First-principles data

r2SCAN+rVV10 gives LiAlF₄ (lithium tetrafluoroaluminate) (P2₁/c) a theoretical VBM–CBM gap of 8.8 eV.

isotropic Eliashberg theory in r2SCAN gives MoN (molybdenum mononitride) (P6̄m2) a T_c obtained from the isotropic Eliashberg equations with the r²SCAN functional of 8.6 K. As measured, MoN (B1, Fm-3m) has a superconducting temperature of 12 K.

DFT-HSE06 predicts that KInSb₃P (Pnma) has a theoretical VBM–CBM gap of 0.9 eV.

DFT-r2SCAN predicts that Fe₂CoGa (F4̄3m) has a proportion of the positive part of the thermal expansion coefficient α at 300 K cancelled by phonons with Grüneisen parameter γ < 0, from the r2SCAN functional of 0.00 %, a r2SCAN full-QHA average linear CTE at 300 K of 17.4 ppm/K and a high-temperature α_V·B_T (r2SCAN estimate) of 8.08 MPa/K.

DFT-HSE06 gives GaSb (gallium antimonide) an atomic volume of 29 Å³/atom.

r2SCAN+D4 predicts that IBr (iodine monobromide) (Pnma) has an incompressibility of 12 GPa.

DFT-HSE06 predicts that orthorhombic lanthanum gallate has an atomic volume of 12 Å³/atom. Experimentally, it has a volume of 11.78 Å³/atom (diffraction).

DFT-r2SCAN predicts that LiYMgWN₄ (I4̄) has an incompressibility of 78 GPa.